Simulation summary

Calculations on NiPd4Pt4 in I4/mmm, #139 with r²SCAN yield a magnetisation of 0.38 T and a spin polarisation at Fermi level of -49 %.
With r²SCAN, we obtain for RhIrGaAl in P4mm a mean interband ε2 from 800 to 2500 nm of 23.
With r²SCAN, we obtain for Sr2Rh4IrSn3 in P-4m2, #115 a colour CIELAB (L*) of 77, a colour CIELAB (a*) of 2, a colour CIELAB (b*) of 4 and a colour CIELAB (C*) of 5.
With r²SCAN, we obtain for Sc4Ni2Cu in R-3m, #166 a mean interband ε2 from 800 to 2500 nm of 35.
Calculations on NaCaNpBr6 in P-31c, #163 with r2SCAN+rVV10 yield a magnetisation of 0.16 T.
Calculations on PdS2O7 in P21/c, #14 with r²SCAN yield a mean electron mass of 34.00 electron masses.
With r²SCAN, we obtain for Gd2S3 in Pnma a volume of 22.2 Å³ per atom. In experiments on it, the volume is 22.06 Å³/atom (293 K, diffraction).
With r²SCAN, we obtain for Ni9Ga2Ge in P4/mmm, #123 a states at the Fermi level per eV per atom of its element (Ni 3d) of 0.65, a states at the Fermi level per eV per atom of its element (Ga 4s) of 0.092, a states at the Fermi level per eV per atom of its element (Ga 4p) of 0.096, a states at the Fermi level per eV per atom of its element (Ge 4s) of 0.030 and a states at the Fermi level per eV per atom of its element (Ge 4p) of 0.12.
Calculations on Rb2LaMg3F12 in R-3m, #166 with HSE yield a calculated least direct gap of 0.19 eV.
Calculations on ScNi2Pt in P4/mmm, #123 with r²SCAN yield a states at the Fermi level of 0.59 per eV per atom.
Calculations on HfNi5B2 in Immm, #71 with r²SCAN yield an elastic constant (C11) of 336 GPa, an elastic constant (C12) of 178 GPa, an elastic constant (C13) of 206 GPa, an elastic constant (C22) of 441 GPa, an elastic constant (C23) of 144 GPa and an elastic constant (C33) of 372 GPa.
Calculations on YFe2BC in Cmcm, #63 with r²SCAN yield a states at the Fermi level per eV per atom of its element (Y 4d) of 0.22, a states at the Fermi level per eV per atom of its element (Fe 3d) of 0.41, a states at the Fermi level per eV per atom of its element (B 2p) of 0.18 and a states at the Fermi level per eV per atom of its element (C 2p) of 0.13.
Calculations on YScSbSe in R3m with r2SCAN+rVV10 yield an interband ε2 (3 eV) of 8.6 and an interband ε2 (5 eV) of 8.5.
With r²SCAN, we obtain for La3PtIn in C2/m a states at the Fermi level of 0.82 per eV per atom.
With r²SCAN, we obtain for Sr3Ni4Zn2 in C2/m, #12 (remark: metallic, and in good metals electrons carry most of the heat) a bulk over shear modulus of 2.12, a longitudinal sound speed of 3.83 km/s, a transverse sound speed of 2.06 km/s, a mean sound speed of 2.30 km/s, a Debye temperature of 250 K and a minimum lattice thermal conductivity of 0.59 W/(m K).
Calculations on VRuP in P-62m with r²SCAN yield a states at the Fermi level per eV per atom of its element (V 3d) of 1.01, a states at the Fermi level per eV per atom of its element (Ru 4d) of 0.52 and a states at the Fermi level per eV per atom of its element (P 3p) of 0.094.